Computed values

When Y3Zn (P4/mmm) is calculated with r2SCAN, the near-Fermi-level density of states (DOS, window half-width ≈ 0.2 eV) is 1.210 states/eV per atom, the average v<sub>F</sub> is 2.378 10⁵ m/s, the intraband plasma frequency ω<sub>p</sub> (isotropic average) is 2.711 eV, the basal-plane Drude plasma energy ħω_p is 2.866 eV, the intraband plasma energy for polarisation parallel to the c axis is 2.371 eV and the ρ<sub>0λ</sub> averaged over transport directions is 20.17 10⁻¹⁶ Ω m².

We ran rSCAN on AgZrRuRh (F-43m) (on the lattice of MgZrRuRh) and found that its near-Fermi-level density of states (DOS, window half-width ≈ 0.2 eV) is 1.048 states/eV per atom and its average v<sub>F</sub> is 2.715 10⁵ m/s.

When Be2SnSiP4 (I-4) is calculated with M06-SX, the computed energy band gap is 1.77 eV.

When Ca<sub>2</sub>PtNiGe<sub>2</sub> (P-4m2) is calculated with HISS, the computed energy band gap is 0.00 eV.

When La<sub>2</sub>Ni<sub>2</sub>Al (Immm) is calculated with MACE-MPA-0 (machine-learned potential), the atomic volume is 21.1 Å^3/atom.

We ran r2SCAN on TiTaNb<sub>6</sub> (Amm2) and found that its theoretical density is 9.104 g/cm^3, its mean nearest-neighbour (NN) spacing is 2.821 angstrom, its lattice parameter along the a axis is 4.617 angstrom, its lattice parameter b is 6.616 angstrom, its c is 9.390 angstrom and its mean Nb-site bond distance (CN = 8) is 2.853 angstrom.

When unstrained CdO (rocksalt, Fm-3m) is measured, the highest zone-centre phonon is 262 cm⁻¹ (infrared measurements). When CdO (R3m) (+1% uniaxial strain along [0001]) is calculated with PBEsol (remark: without LO-TO splitting), the ω<sub>max</sub>(Γ) is 450 cm-1.

We ran PBEsol on MgHfIrZn (F-43m) and found that its C<sub>44</sub> is 83.53 GPa, its intraband plasma frequency ω<sub>p</sub> (isotropic average) is 4.734 eV, its ρ<sub>0λ</sub> averaged over transport directions is 11.22 10⁻¹⁶ Ω m², its VRH Poisson's ratio is 0.341, its longitudinal wave velocity of the polycrystalline aggregate is 4.263 km s⁻¹ and its polycrystalline transverse sound velocity is 2.094 km s⁻¹.

We ran OFR2 on ZrNbV4 (F-43m) and found that its atomic volume is 15.5 Å^3/atom.

When HfPt<sub>2</sub>S<sub>3</sub>Se<sub>3</sub> (Cm) is calculated with HISS+SOC, the computed lowest direct bandgap is 1.923 eV.

When Ba<sub>3</sub>Sb<sub>2</sub>O<sub>8</sub> (R-3m) is calculated with DSH+SOC, the computed energy band gap is 6.36 eV.

When BaSiF6 (R-3m) (+3% uniaxial strain along [0001]) is calculated with LDA, the lowest ω<sub>opt</sub>(Γ) (< 0 if imaginary) is -39.56 cm-1.

When Na<sub>2</sub>BrCl (P4/nmm) (2 + 2 superlattice) is calculated with HSE06+BSE, the n<sub>BSE</sub>(589 nm) is 1.861.

When BaPb<sub>2</sub>F<sub>6</sub> (Immm) (at 7.5 GPa) is calculated with r2SCAN0, the computed lowest direct bandgap is 7.226 eV.

When Ba<sub>2</sub>As (I4/mmm) (+3% biaxial strain in the (100) plane) is calculated with HSE06 (remark: without LO-TO splitting), the ω<sub>max</sub>(Γ) is 123 cm-1.

When In<sub>7</sub>P<sub>2</sub>As<sub>2</sub>Sb<sub>3</sub> (R3m) (-1.2% uniaxial strain along [0001]) is calculated with PET-OMat-S (machine-learned potential) (remark: without LO-TO splitting), the ω<sub>max</sub>(Γ) is 290 cm-1.

When CaHfN<sub>2</sub> (I-42d) is calculated with PBEsol (remark: doubtful: two programs disagree under PBEsol), the signed birefringence (n<sub>ε</sub> − n<sub>ω</sub>) is 0.050.

When In<sub>3</sub>Ga<sub>2</sub>P<sub>2</sub>As<sub>3</sub> (R3m) is calculated with PBEsol, the G<sub>Hill</sub> is 32.43 GPa, the VRH Young's modulus is 83.13 GPa, the C<sub>11</sub> is 110.2 GPa, the C<sub>12</sub> is 41.80 GPa, the C<sub>13</sub> is 35.48 GPa and the C<sub>33</sub> is 126.2 GPa.

As measured, La2Se3 (cubic, I-43d) has a formation enthalpy of -933 kJ/mol, or -1.934 eV/atom (298 K). When La<sub>2</sub>Se<sub>3</sub> (P2<sub>1</sub>/m) is calculated with PET-OMAD-S (machine-learned potential), the ΔE<sub>f</sub> is -1.82 eV per atom.

We ran MACE-MPA-0 (machine-learned potential) on Zr2TaVN4 (P3m1) and found that its C<sub>44</sub> is 112.6 GPa, its VRH Poisson's ratio is 0.274, its longitudinal wave velocity of the polycrystalline aggregate is 7.010 km s⁻¹, its polycrystalline transverse sound velocity is 3.912 km s⁻¹ and its θ<sub>D</sub> from the mean sound velocity is 584.3 K.

When Sc<sub>2</sub>ZrPdPt<sub>2</sub> (C2/c) is calculated with r2SCAN, the ΔE<sub>f</sub> is -1.12 eV per atom.

When YScSeS (Cm) is calculated with HISS, the near-Fermi-level density of states (DOS, window half-width ≈ 0.4 eV) is 0.188 states/eV per atom and the ΔH<sub>mix</sub> relative to Sc<sub>2</sub>SeS (R3m) and Y<sub>2</sub>SeS (R3m) is 19.14 meV/atom.

We ran vdW-DF3-opt2 on TiNbSe<sub>4</sub> (P2/m) (+2% biaxial strain in the (001) plane) and found that its atomic volume is 22.1 Å^3/atom.

When InAl<sub>2</sub>P<sub>2</sub>As (P3m1) is calculated with PBEsol, the atomic volume is 22.8 Å^3/atom.

When GaAl<sub>3</sub>PSb<sub>3</sub> (Pm) is calculated with DD-RSH-CAM, the computed energy band gap is 1.06 eV.

We ran PBEsol on PtCu<sub>2</sub>Sn<sub>2</sub> (P-6m2) and found that its ΔE<sub>f</sub> is -0.11 eV per atom.

We ran PBEsol on CsK<sub>4</sub>H<sub>5</sub> (C2/m) (-1.5% biaxial strain in the (001) plane) and found that its static dielectric constant κ is 9.2.

When KLiTe (P-6m2) is calculated with PBEsol, the static dielectric constant κ is 8.3.

When Ta<sub>3</sub>Ga (P4/mmm) is calculated with r2SCAN+SOC, the atomic volume is 17.1 Å^3/atom.

When Cd<sub>5</sub>S<sub>2</sub>Te<sub>3</sub> (I-4m2) is calculated with MACE-MPA-0 (machine-learned potential), the B<sub>0</sub> is 40 GPa.

When La4ZrPb3O4 (I4mm) is calculated with PBEsol, the ΔE<sub>f</sub> is -2.05 eV per atom.

We ran MS1 on Rb<sub>3</sub>ClIBr (Imm2) and found that its ΔH<sub>mix</sub> relative to Rb<sub>3</sub>ClBr<sub>2</sub> (Immm) and Rb<sub>3</sub>ClI<sub>2</sub> (Immm) is 5.290 meV/atom.